Computed values

## TiPtGe [P6̄m2]
PBEsol results
enthalpy of formation: -0.82 eV/atom

## Sr2Ge [Fm-3m]
PET-OMat-S (machine-learned potential) results
remark: without LO-TO splitting
highest optical phonon frequency at Γ: 119 cm⁻¹

## Sc4O [Pm-3m]
PBEsol results
lowest zone-center optical phonon frequency (negative if imaginary): 213.2 cm⁻¹

## alpha-GaTe, +4.5% uniaxial deformation along [010]
rVV10 results
volume per atom: 31.8 Å³ per atom
measured: unstrained GaTe (C2/m): volume 29.94 Å³/atom (diffraction)